Simulation summary

| crystal | symmetry | system | method | remark | atomic volume [Å³ per atom] | measured |
|---|---|---|---|---|---|---|
| Ba₂Cu₂MnO₂Se₂ | I4/mmm | - | DFT (r2SCAN) | - | 18.8 | - |
| Ti₂V₂Si₂C | Cm | at 9 GPa | PET-OMAD-S (machine-learned potential) | - | 12.3 | - |
| C₁₅Bi₂O₁₅W₃ | P-1 | at 2 GPa | r2SCAN+rVV10+SOC | doubtful: the cell isn't fully relaxed | 14.9 | C15Bi2O15W3 (P-1) at ambient pressure: volume 17.61 Å³/atom (diffraction) |
| V₅P₆ | Cmmm | - | PET-OMat-S (machine-learned potential) | - | 13.2 | - |
| In₂GaAs₃ | I4/mmm | - | DFT (r2SCAN) | - | 21.7 | - |
| Mg₄CeNdSi₄ | I4/mmm | - | PET-OMat-S (machine-learned potential) | - | 20.8 | - |
| CrPt4Ni3 | I4/mmm | - | DFT (r2SCAN) | doubtful | 13.4 | - |
| In₃Ga₄BSb₈ | P3m1 | uniaxial [11-20] strain of +1.2% | DFT (r2SCAN) | - | 30.0 | - |